Simulation summary

ZrNi2Si2 (No. 139), +1.2% biaxial strain in the (001) plane / r2SCAN meta-GGA / atomic volume 14 Å³ per atom [experiment: unstrained ZrNi2Si2 (I4/mmm): volume 13.61 Å³/atom (diffraction)]
CaMg2Bi2 (P-3m1), +0.75% biaxial strain in the (0001) plane / DFT (PBEsol) / atomic volume 30 Å³ per atom [experiment: unstrained CaMg2Bi2 (P-3m1): volume 29.76 Å³/atom (diffraction)]